First-principles data

PET-OMat-S (machine-learned potential) run on In6AlAs4Sb3 [R3m], under biaxial strain of +2% in the (0001) plane finished: volume = 32.6 Å^3/atom
r2SCAN run on ordered SnSe0.25Te0.75 [P4/mmm], under biaxial strain of -3% in the (001) plane finished: volume = 29.2 Å^3/atom
PBEsol run on CdAgCu [Imma] finished: volume = 16.4 Å^3/atom
MACE-MPA-0 (machine-learned potential) run on MnCoNi6 [Pmm2] finished: volume = 11.2 Å^3/atom
PBE run on fcc iridium [Fm-3m] finished: volume = 14.5 Å^3/atom; vs observed: volume = 14.15 Å³/atom (diffraction)
rigid-ion Morse (force field) run on hexagonal germania finished: volume = 16.6 Å^3/atom; vs observed: volume = 13.54 Å³/atom (298 K, diffraction)
PET-MAD-S 1.6 (machine-learned potential) run on Ag3Cu3Sn2 [Pm], ε_[001] = -1%, uniaxial finished: volume = 16.5 Å^3/atom
PET-MAD-S 1.6 (machine-learned potential) run on ordered Ge0.2Si0.8 [R3m] finished: volume = 20.6 Å^3/atom
r²SCAN+D3(BJ) run on sulfur [P3221] finished: volume = 23.8 Å^3/atom; vs observed: S (Fddd): volume = 25.52 Å³/atom (diffraction)
PBEsol run on Pb2CaTa3O9 [P4/mmm], under biaxial strain of -0.5% in the (001) plane finished: volume = 12.9 Å^3/atom
PBEsol run on GaAlNAs [P3m1] finished: volume = 16.6 Å^3/atom
r2SCAN run on zinc metasilicate [C2/m] finished: volume = 9.4 Å^3/atom; vs observed: ZnSiO3 (C2/c): volume = 11.05 Å³/atom (diffraction)
PBEsol run on AsGa3N2Sb2 [Cm] finished: volume = 18.4 Å^3/atom
PET-MAD-S 1.6+D3(BJ) (machine-learned potential) run on MoAsBr [R3m] finished: volume = 20.5 Å^3/atom
PBE run on ordered Hf0.5Zr0.5N [P-6m2], ε_[0001] = +2.4%, uniaxial finished: volume = 12.1 Å^3/atom
PET-OMat-S+D3(BJ) (machine-learned potential) run on 1T-SnSe2 [P-3m1], +1.5% uniaxial strain along [11-20] finished: volume = 25.3 Å^3/atom; vs observed: unstrained SnSe2 (P-3m1): volume = 25.74 Å³/atom (diffraction)
PBE+U run on Sr3TiFeO6 [R-3c] finished: volume = 13.9 Å^3/atom
LDA run on titanium dioxide [Pnma] finished: volume = 16.1 Å^3/atom; vs observed: TiO2 (P42/mnm): volume = 10.39 Å³/atom (300 K, diffraction)
PBE run on ordered Sc0.8In0.2N [I4/mmm] finished: volume = 11.9 Å^3/atom
PET-OMAD-S (machine-learned potential) run on ordered Sn0.25Ge0.375Si0.375 [R3m] finished: volume = 24.4 Å^3/atom
PBE run on LaYH6O6 [P-6] finished: volume = 9.7 Å^3/atom
PET-MAD-S 1.6 (machine-learned potential) run on ZrBeSi [P63/mmc], under biaxial strain of -1% in the (11-20) plane finished: volume = 14.3 Å^3/atom
PBEsol run on alpha-chromium finished: volume = 11.1 Å^3/atom; vs observed: volume = 11.99 Å³/atom (diffraction)
PBE run on InAuS3 [C2/c] finished: volume = 23.1 Å^3/atom